| Compound | Space group | Theory | V/N [A^3/atom] | experimental value |
|---|---|---|---|---|
| CuTi<sub>2</sub>S<sub>4</sub> | Pm, #6 | DFT-r2SCAN | 18.1 | CuTi2S4 (Fd-3m): volume 17.89 Å³/atom (293 K, diffraction) |